{"formula": "RhB", "sg": "Immm, No. 71", "xc": "PBEsol", "volume [Å³/atom]": 10.5}
{"formula": "NaTlIn2Cl4", "sg": "P2/m, No. 10", "xc": "vdW-DF2", "volume [Å³/atom]": 33.3}
{"formula": "Ga2AlN3", "sg": "I-4m2, No. 119", "case": "+1.6% strain applied along the [110] axis", "xc": "LAK", "volume [Å³/atom]": 11.4}
{"formula": "beta-SrCN2", "xc": "r2SCAN", "volume [Å³/atom]": 17.2, "measured": "volume = 17.12 Å³/atom (293 K, diffraction)"}
{"formula": "In4Al3As2Sb5", "sg": "R3m", "xc": "r2SCAN", "volume [Å³/atom]": 30.7}
{"formula": "Ni2AuSn2", "sg": "P3m1, No. 156", "case": "at p = 3 GPa", "xc": "MACE-MPA-0 (machine-learned potential)", "volume [Å³/atom]": 17.0}
{"formula": "YPd2Zn", "sg": "Fm-3m, No. 225", "xc": "BLYP", "volume [Å³/atom]": 19.2}
{"formula": "InGa2AlP4", "sg": "P-42m, No. 111", "case": "biaxially strained by +1% in the (001) plane", "xc": "MS2", "volume [Å³/atom]": 22.0}
{"formula": "Ba3S2Se", "sg": "P-3m1, No. 164", "xc": "HSE06", "volume [Å³/atom]": 34.0}
{"formula": "CrIr3", "sg": "P2/m, No. 10", "xc": "HSE06", "remark": "not the ground state", "volume [Å³/atom]": 13.9}
{"formula": "ordered Al0.75Ga0.25N", "sg": "Pm-3m, No. 221", "xc": "r2SCAN", "volume [Å³/atom]": 8.5}
{"formula": "In3TiRh4", "sg": "P4/mmm, No. 123", "xc": "r2SCAN", "volume [Å³/atom]": 16.0}
{"formula": "Hg2Zn3Se4Te", "sg": "R3m, No. 160", "case": "biaxially strained by -0.5% in the (0001) plane", "xc": "Hartree-Fock", "volume [Å³/atom]": 28.8}
{"formula": "In2B5P3As4", "sg": "R3m, No. 160", "xc": "r2SCAN", "remark": "doubtful: this method may have relaxed the cell to another structure than the given one", "volume [Å³/atom]": 16.5}
{"formula": "ZrSnO4", "sg": "I41md, No. 109", "xc": "MACE-MPA-0 (machine-learned potential)", "volume [Å³/atom]": 13.1}
{"formula": "Zn2SnTe4", "sg": "P-42m, No. 111", "xc": "PBEsol+U", "volume [Å³/atom]": 30.8}